DFT-HSE06 predicts that a vacancy on the selenium sublattice (VSe) in ZnRh2Se4 (Fd-3m) has a double donor level (2+/+) above Ev of 0.12 eV, a double donor level (2+/+) below Ec of 1.21 eV, a donor level (+/0) above Ev of 0.75 eV, a donor level (+/0) below Ec of 0.58 eV, an acceptor level (0/-) above Ev of 0.98 eV and an acceptor level (0/-) below Ec of 0.36 eV.
DFT-HSE06 gives C12H12Br2N2Zn(01-1) (P-1) (top layer H (out of CH3), then CH (out of ZnCH2), a half layer of C, N, 2 H (out of 3 H) and CH, from the bulk band edges) an E_vac − E_VBM of 6.8 eV.
DFT-r2SCAN gives Sr3IrO6(11-20) (R-3) (top layer O (out of SrO2), then 2 Sr, from the bulk band edges) an E_vac − E_VBM of 3.7 eV.
r2SCAN with HSE06 band edges predicts that a vacancy on the nitrogen sublattice (VN) in BaSi6ON8 (Imm2) (4c (0.23, 0, 0.44)) (remark: further charges may be stable) has a ZPL (h⁺ capture at q = 0) of 3.71 eV, a relaxation energy E_rel (hole capture, initial charge 0) of 1.09 eV, an average vibrational quantum for hole capture by a center of charge 0 of 69 meV, a Huang–Rhys factor (lower bound) for hole capture in the 0 charge state of 15.7, a classical activation energy for non-radiative capture of a hole by the defect with charge 0 of 1.58 eV and a peak emission energy Eem for hole capture at charge 0 (if radiative) of 2.62 eV.
r2SCAN with HSE06 band edges predicts that a vacancy on the hafnium sublattice (VHf) in Sr4Hf3SnO12 (P-1) (Wyckoff site 1b, x = 0, y = 0, z = 0.5, growth conditions minimizing the defect formation energy) has a ΔHf (EF = E_VBM + Eg/2) of 2.01 eV.
RPA+ on r2SCAN's orbitals predicts that In migration by the interstitial mechanism in AlAs (zinc-blende, charge +1) has a migration energy for three-dimensional diffusion of 0.67 eV.
r2SCAN with HSE06 band edges predicts that magnesium chromate (Cmcm) (remark: only lower bounds) has a depth of the n-type pinning level below EC of -0.18 eV.
r2SCAN with HSE06 band edges predicts that barium-site potassium (KBa) in barium yttrium tantalate (I4/m) has a no-phonon line energy for electron trapping by the defect in charge state 0 of 4.36 eV, a lattice reorganization energy λ (e⁻ capture, initial q = 0) of 1.29 eV, an average phonon energy ⟨ħω⟩ for electron trapping at a defect of charge 0 of 51 meV, a lower bound to the Huang-Rhys S factor for electron capture at a centre in charge state 0 of 25.1, a classical barrier for nonradiative electron capture in the 0 charge state of 1.82 eV and an emission peak energy for radiative electron capture in charge state 0 of 3.06 eV.
DFT-r2SCAN gives plutonium monosulfide (R-3m) an average volume per atom of 22 A^3/atom. Experimentally, PuS (Fm-3m) has a volume of 21.21 Å³/atom (diffraction).
DFT-r2SCAN predicts that the (102) surface of Nb3O5 (Cc) (ending in Nb3O5 over Nb3O5) has an electron work function of 4.2 eV.
DFT-r2SCAN gives a random substitutional alloy of TixZr1−xB2 (x = 0.5) (P6/mmm) an average volume per atom of 9 A^3/atom.
DFT-r2SCAN predicts that PrAuSn(0001) (P6_3/mmc) (top layer a half layer of Pr, then AuSn) has a displacement of surface praseodymium atoms away from the middle of the slab of -0.43 Å.